DFT results

1. C₁₃H₁₀N₄S₅ (C2), pressure: 0.5 GPa: r²SCAN+D3(BJ) (remark: doubtful: two programs disagree under rVV10) cell parameter a 20.56 Å
2. Rn (Im3̄m): LAK theoretical VBM–CBM gap 5.0 eV
3. Ti₃Si (Fm3̄m): r2SCAN ΔE_f -0.4 eV atom⁻¹
4. C₄H₁₂CuN₂O₄ (P2₁/c), pressure: 2 GPa: HSE06+D3 cell parameter a 5.261 Å, b-axis length 10.03 Å, lattice parameter c 6.909 Å, ρ_calc 2.035 g/cm^3, nearest-neighbor distance averaged over all atoms 1.146 Å, min. Cu–1NN distance 1.952 Å [observed: C4H12CuN2O4 (P21/c): a = 5.452, b = 10.22, c = 7.518 Å (single crystal, 295 K, single-crystal X-ray diffraction, on the paper's own axes)]
5. C₂H₆Cd (P2₁/c), pressure: 2 GPa: rVV10 theoretical smallest valence-to-conduction band gap at the same k-point 3.672 eV
6. ordered SnS₁.₅Se₀.₅ (P1̄), under biaxial strain of -2.4% in the (001) plane: r²SCAN+D3(BJ) (remark: doubtful) conduction-band effective mass 0.36 m_e
7. C3H3FN2O3 (P21/m): r²SCAN+D4 (remark: doubtful) directional harmonic mean hole mass ⟨1/m_h*⟩⁻¹ 5.723 m_e
8. Pt₄Mg₂B (Cmmm), pressure: 12 GPa: vdW-DF3-opt1 theoretical VBM–CBM gap 0.0 eV
9. Al₂VTi₃N₂ (P3̄m1), ordered P3̄m1 structure with 0% unlike-atom pairs: r2SCAN cell volume per atom 13 Å³/atom
10. VGeO₄ (I4̄): PBEsol magnetization M 0.2 Bohr magnetons per atom
11. Mn₂ScB₆ (Immm): LAK magnetization M 0.4 Bohr magnetons per atom
12. Ni₅Zn (Cmmm), +3% axial strain in the [100] direction: PET-OMat-S (machine-learned potential) strain energy 4.191 meV atom⁻¹, uniaxial stress (tension positive) 4.181 GPa
13. RuGa2 (Fddd): PBEsol+DMFT maximum long-time d-shell magnetic moment in the paramagnetic phase 0.000 Bohr magnetons, max. d-shell μ_inst 1.460 Bohr magnetons
14. Mn₂₃C₆ (Fm3̄m), pressure: 6 GPa: r2SCAN (remark: doubtful) theoretical VBM–CBM gap 0.0 eV
15. In₅Au₃Ag₃Cu (P3m1): PET-OMat-S (machine-learned potential) cell volume per atom 23 Å³/atom
16. BiSO (I4/mmm): rSCAN directional harmonic mean hole mass ⟨1/m_h*⟩⁻¹ 0.321 m_e
17. Ba4AsTe2I (I4/mmm): evGW@r²SCAN theoretical VBM–CBM gap 1.9 eV
18. Mo3Te2S2 (C2/m): PBEsol density of states within about 0.2 eV of the Fermi energy 0.688 states/eV per atom
19. Zn₂IrSc₃ (I4/mmm), ordered I4/mmm structure with 67% unlike-atom pairs: SCAN (remark: doubtful: it includes the strain energy of another functional's geometry) ΔE relative to the P4/mmm configuration -23.44 meV atom⁻¹
20. SbO₂ (I4₁/amd): WC density of states within about 0.2 eV of the Fermi energy 0.242 states/eV per atom
21. PbIn₂Ca (P4/mmm): AM05 (remark: doubtful: it includes the strain energy of another functional's geometry) ΔE_f -0.3 eV atom⁻¹
22. Al₂TiY₃O₉ (P3̄m1): PBEsol magnetization M 0.0 Bohr magnetons per atom
23. ZnSm₂Si (P4/mmm): HSE06 (remark: doubtful) density of states within about 0.2 eV of the Fermi energy 0.770 states/eV per atom
24. C₂₆H₃₄N₄ (P1̄): PBE0 theoretical VBM–CBM gap 3.1 eV